Formula, Space group, Case, Method, Remark, Result, lab value
Cr3Fe2, C2/m, "(100) surface, 5.7 Å film", DFT (LDA), -, mean NN distance 2.237 Å; film thickness measured between the outermost atomic centers 4.213 Å; shortest interatomic contact 2.199 Å, -
orthorhombic BaFe2OS2, No. 59, "(1 0 0) facet, slab thickness = 7.7 Å", DFT-PBEsol, -, mean NN distance 2.073 Å; film thickness measured between the outermost atomic centers 5.617 Å; shortest interatomic contact 1.798 Å, -
NaLiBi2O6, R32, -, DFT-r2SCAN, -, atomic volume 12.6 A^3/atom, -
rhombohedral ZrSnGeSi3N8, No. 160, -, PET-MAD-S 1.6 (machine-learned potential), -, atomic volume 10.2 A^3/atom, -
triclinic Si2As3PO14, No. 1, -, DFT-HSE06, -, calculated band gap Eg 4.67 eV, -
rhombohedral KBrF6, No. 148, "(11-20) facet, slab thickness = 3.8 Å", MACE-MPA-0+D3(BJ) (machine-learned potential), -, specific surface energy 0.21 J/m2, -
monoclinic ordered PtPd3Si0.5Ge3.5, No. 8, -, DFT-PBE, doubtful: it includes the strain energy of another functional's geometry, E_f -0.47 eV/atom, -
rhombohedral ordered CdSe0.5Te0.5, No. 160, "Se-site S, 1 out of 7", PET-OMAD-S (machine-learned potential), -, ΔE_sub -0.02 eV, -
cubic Ba2SnTiO6, No. 225, -, RPBE, -, me* 0.46 mₑ, -
α-V2O5, Pmmn, "sheet, 1 layer", PET-OMat-S+D3(BJ) (machine-learned potential), -, energy of cleavage 0.43 J/m2, -
vacancy-ordered double perovskite Cs2SnCl6, No. 225, "(1 1 1) facet, slab thickness = 17.9 Å", DFT-PBEsol, -, IP 6.83 eV, -
corundum-type In2O3, R-3c, "(0001) surface, 9.7 Å film", MACE-MPA-0 (machine-learned potential), -, specific surface energy 1.13 J/m2, -
tetragonal WIrO6, No. 123, -, DFT (LDA), -, N(E) within ~0.4 eV of EF 0.397 states/eV per atom, -
monoclinic ordered PbS0.2Se0.8, No. 12, "Pb-site Al (site 1 of 3), 1 out of 15", AM05, doubtful: it includes the strain energy of another functional's geometry, ΔE_sub 0.52 eV, -
scheelite HfGeO4, -, "(0 0 1) facet, slab thickness = 10.4 Å", DFT-PBEsol, -, specific surface energy 1.14 J/m2, -
cubic ScAg2Al, No. 225, "(1 1 0) facet, slab thickness = 9.2 Å", WC, doubtful: it includes the strain energy of another functional's geometry, specific surface energy 1.35 J/m2, -
theta-Al2O3, No. 12, "(1 0 0) facet, slab thickness = 11.5 Å", DFT-PBEsol, -, EA 2.58 eV, Al2O3 (phase not stated): electron affinity = 1.92 eV
ordered InBr0.5Cl0.5, -, sheet, DFT-PBEsol, doubtful: the cell and its end members may not have kept one structure, mixing energy relative to isostructural InCl and InBr sheets 7.851 meV atom⁻¹, -
ThCr2Si2-type BaZn2P2, -, "(1 0 1) facet, slab thickness = 7.6 Å", optB88-vdW, -, EA 4.16 eV, -
ferroelectric LiTaO3, -, "(11-20) facet, slab thickness = 5.1 Å", DFT-PBEsol, -, specific surface energy 1.13 J/m2, -
monoclinic ordered Mg0.25Zn0.75O, No. 6, "Zn-site Ga (site 2 of 3), 1 out of 12", DFT-PBE, -, calculated width of the largest electronic gap close to EF 1.187 eV; calculated gap between the highest occupied and lowest unoccupied levels 0.000 eV, "Mg0.25Zn0.75O (alloy, wurtzite, P63mc): band gap = 3.8 eV (film, 300 K, optical absorption)"
TiW3Te6S2, -, sheet, DFT-r2SCAN, -, N(E) within ~0.4 eV of EF 0.412 states/eV per atom, -
Mg5In, P-62m, "(10-10) surface, 14.4 Å film", DFT-PBE, -, mean NN distance 3.133 Å; film thickness measured between the outermost atomic centers 12.77 Å; shortest interatomic contact 3.096 Å, -
rhombohedral Nb2CN, No. 166, "(11-20) facet, slab thickness = 4.7 Å", PET-OMAD-S (machine-learned potential), -, specific surface energy 2.94 J/m2, -
monoclinic Hf2TiSnO8, No. 8, -, RPBE, -, E_f -2.74 eV/atom, -
orthorhombic InGaAlP3, No. 44, -, PET-MAD-S 1.6 (machine-learned potential), -, E_f -0.53 eV/atom, -
Na2H6SnO6, R-3, "sheet, 2 layers", PET-OMat-S+D3(BJ) (machine-learned potential), -, energy of cleavage 0.59 J/m2, -
rutile TiO2, P42/mnm, -, PBEsol+U, -, calculated Eg (direct) 2.111 eV, smallest direct gap = 3.2 eV (rutile)
In2TeSe, R3m, -, PET-OMAD-S+D3(BJ) (machine-learned potential), -, elastic constant C44 12.44 GPa; isotropic Poisson ratio (VRH) 0.297, -
LaCrAsS, P4/nmm, "neutral As-on-Cr antisite, 32-atom cell, from the pure elements", DFT-PBEsol, -, energy of formation 0.69 eV, -
ZrTiSi2N4O2, P1, -, MACE-MPA-0+D3(BJ) (machine-learned potential), -, bulk modulus K 94 GPa, -
monoclinic SnSi3CGe3, No. 8, -, DFT-PBE, doubtful: the gap is so narrow that the bands may be crossed or inverted, calculated Eg (direct) 0.063 eV, -